First-principles data

crystal	space group	system	theory	remark	largest spin moment on one atom [μB]	measured
Ca3FeN3	Cmcm	(001) face, 9.9 Å film	hybrid DFT (HSE06)	-	2.418	-
TaTi2O6	P4_2/mnm	(001) face, 8.9 Å film	HSEsol	-	0.565	-
Ti3Pd4In2	P-3m1	(0001) face, 8.5 Å film	DFT (LDA)	doubtful	0.000	-
Sr2MnGe2OS6	P-42_1m	-	DFT-PBEsol	not the ground state	4.093	-
M-gadolinium niobate	-	(110) face, 4.8 Å film	hybrid DFT (HSE06)	-	6.902	-
Tl2VCl3F3	Fmm2	-	SCAN	-	0.955	-
InSb2Se3	P-3m1	neutral Sb monovacancy (3-fold site), 48-atom cell	MS1	-	0.080	-
NaVF4	P2_1/c	-	DFT (r2SCAN)	-	1.610	-
NaGdSe2	R-3m	-	optPBE-vdW	-	6.752	-
NiAg2Cu4	I4mm	(100) face, 4.1 Å film	DFT-PBEsol	-	0.593	-
Cu3Mo2O9	P-1	-	DFT (r2SCAN)	-	0.690	Cu3Mo2O9 (monoclinic P2_1/m, P21/m): ordered moment = 0.74 μB (for Cu, 1.6 K, neutron powder diffraction)
NiRhF6	P312	(11-20) surface, 9.5 Å film	HISS	-	1.797	-
RbNdO2	R-3m	-	DFT (r2SCAN)	-	2.678	-
KGdTe2	R-3m	neutral H interstitial, 28-atom cell	hybrid DFT (HSE06)	-	7.091	-
Rb2MgMnF6	P4/mmm	-	optB86b-vdW+U	not the ground state	4.713	-
Cs2NaCrF6	Fm-3m	-	DFT-PBEsol	-	2.506	-